Crystal, Space group, System, Functional, Remark, Result, lab value
Ba2Co3IrCu2, Pm, -, HSE06, -, average DOS within approximately ±0.4 eV of the Fermi level 0.372 states/eV per atom; spin polarisation in the vicinity of the Fermi level -14.13 %; highest spin magnetic moment among all atomic sites 2.106 μ_B, -
AlB2-type scandium diboride, -, -, LDA+SOC, -, average DOS within approximately ±0.4 eV of the Fermi level 0.305 states/eV per atom, -
Fe3Pd2, I4/mmm, -, rMS-RPBEl, -, average DOS within approximately ±0.4 eV of the Fermi level 0.678 states/eV per atom; spin polarisation in the vicinity of the Fermi level -48.93 %; highest spin magnetic moment among all atomic sites 3.010 μ_B, -
CrTa2Ti2, P-1, -, LDA, -, average DOS within approximately ±0.4 eV of the Fermi level 1.312 states/eV per atom, -
Al3Ag2Sr, P6/mmm, -, WC, -, average DOS within approximately ±0.4 eV of the Fermi level 0.298 states/eV per atom, -
Ru4La4Si3Ge, I4mm, -, OFR2, -, average DOS within approximately ±0.4 eV of the Fermi level 0.687 states/eV per atom, -
tetragonal manganese mononitride, -, "under uniaxial strain of +3% in the [110] direction, other dimensions fixed", HSE06, -, average DOS within approximately ±0.4 eV of the Fermi level 0.209 states/eV per atom; highest spin magnetic moment among all atomic sites 3.765 μ_B; strain energy 8.661 meV/atom; uniaxial stress (tension positive) 8.447 GPa, "unstrained MnN (theta-MnN, tetragonally distorted NaCl type, I4/mmm): ordered moment 3.3 μB (for Mn, 300 K, neutron powder diffraction)"
Sn2AuAg7Sb2, Fmm2, -, PBEsol, -, "average DOS within approximately ±0.4 eV of the Fermi level 0.307 states/eV per atom; VRH shear modulus G 15.33 GPa; polycrystalline Young's modulus (Hill) 43.52 GPa; highest zone-center phonon frequency of the computed cell 151.2 1/cm; E_mix (ref. Ag4SnSb and Au4SnSb, both P4mm) -2.741 meV/atom; Poisson's ratio from the Hill-averaged bulk and shear moduli 0.420", -
MnWB4, Immm, -, PBEsol, -, average DOS within approximately ±0.4 eV of the Fermi level 0.479 states/eV per atom; spin polarisation in the vicinity of the Fermi level 15.67 %; highest zone-center phonon frequency of the computed cell 876.0 1/cm; highest spin magnetic moment among all atomic sites 2.531 μ_B, -
Al2Mo3V3C4, P3m1, constrained to the Ta3Mo3Al2C4 lattice, HSE06, -, average DOS within approximately ±0.4 eV of the Fermi level 0.533 states/eV per atom, -
Cu10InSn, C2/m, "-2.4% biaxial strain in the (010) plane, other dimensions held", r2SCAN, doubtful, average DOS within approximately ±0.4 eV of the Fermi level 0.261 states/eV per atom, -
HfPd5, P2/m, -, optB86b-vdW, -, average DOS within approximately ±0.4 eV of the Fermi level 0.546 states/eV per atom, -
AlCdIr2, Cmmm, -, r2SCAN, -, average DOS within approximately ±0.4 eV of the Fermi level 0.374 states/eV per atom, -
AlB2-type manganese diboride, -, -, optB86b-vdW+SOC, -, average DOS within approximately ±0.4 eV of the Fermi level 0.277 states/eV per atom; highest spin magnetic moment among all atomic sites 2.348 μ_B; largest single-atom μ_orb (magnitude) 0.009 μ_B, "ordered moment 2.6 μB (for Mn, 77 K)"
Zn6S5Se, C2/m, -, BEEF-vdW, -, average DOS within approximately ±0.4 eV of the Fermi level 0.301 states/eV per atom, -
ZnAgPdSc, Imm2, -, r2SCAN, -, average DOS within approximately ±0.4 eV of the Fermi level 0.519 states/eV per atom, -
ZrCuSn, P-6m2, on the lattice of ZrCuGa, TM, -, average DOS within approximately ±0.4 eV of the Fermi level 0.397 states/eV per atom, -
CuInTe2, P-421m, constrained to the ScCuTe2 lattice, r2SCAN, -, average DOS within approximately ±0.4 eV of the Fermi level 0.470 states/eV per atom; highest zone-center phonon frequency of the computed cell 180.8 1/cm, -
GaMgN, P4/nmm, -, BEEF-vdW, -, average DOS within approximately ±0.4 eV of the Fermi level 0.080 states/eV per atom, -
ordered TiS1.25Te0.75, P3m1, -1.2% uniaxial strain parallel to [11-20], r²SCAN+D3(BJ)-ATM, -, average DOS within approximately ±0.4 eV of the Fermi level 0.454 states/eV per atom; strain energy 0.941 meV/atom; uniaxial stress (tension positive) -1.111 GPa, -
Cu2SrO3, Pmmn, -, PBEsol+D3(BJ), -, average DOS within approximately ±0.4 eV of the Fermi level 0.301 states/eV per atom, -
Cd2ZnFe9, Cmmm, -, PBEsol, doubtful, average DOS within approximately ±0.4 eV of the Fermi level 1.097 states/eV per atom; spin polarisation in the vicinity of the Fermi level 1.46 %; highest spin magnetic moment among all atomic sites 1.924 μ_B, -
LuWO4, P2/c, +0.8% biaxial strain in the (010) plane, HSE06, -, "average DOS within approximately ±0.4 eV of the Fermi level 0.223 states/eV per atom; strain energy 1.328 meV/atom; average in-plane normal stress (+ tensile, − compressive) 2.193 GPa", -
TaRb2F4, Fmmm, -, r²SCAN+D3(BJ), -, average DOS within approximately ±0.4 eV of the Fermi level 0.764 states/eV per atom, -
SnGe, Pmna, -, HSE06, -, average DOS within approximately ±0.4 eV of the Fermi level 0.055 states/eV per atom, -
Ir5Ni, P4/mmm, -, r2SCAN, -, average DOS within approximately ±0.4 eV of the Fermi level 1.006 states/eV per atom, -
ordered PtSe1.2Te0.8, P3m1, -, r2SCAN, -, average DOS within approximately ±0.4 eV of the Fermi level 0.310 states/eV per atom, -
AgAu5, P2/m, -, BEEF-vdW, -, average DOS within approximately ±0.4 eV of the Fermi level 0.296 states/eV per atom, -
Ag6Mg4SrBa, P6/mmm, (10-10)-plane biaxial strain: +3%, OFR2, -, average DOS within approximately ±0.4 eV of the Fermi level 0.471 states/eV per atom, -
GaPdZr, Cm, -, r2SCAN, -, average DOS within approximately ±0.4 eV of the Fermi level 0.630 states/eV per atom; highest zone-center phonon frequency of the computed cell 224.2 1/cm, -
PtPdCa2Ge6, Amm2, -, HSE06, -, average DOS within approximately ±0.4 eV of the Fermi level 0.278 states/eV per atom, -
Ga2Ca, P63/mmc, -, r2SCAN, -, average DOS within approximately ±0.4 eV of the Fermi level 0.128 states/eV per atom, -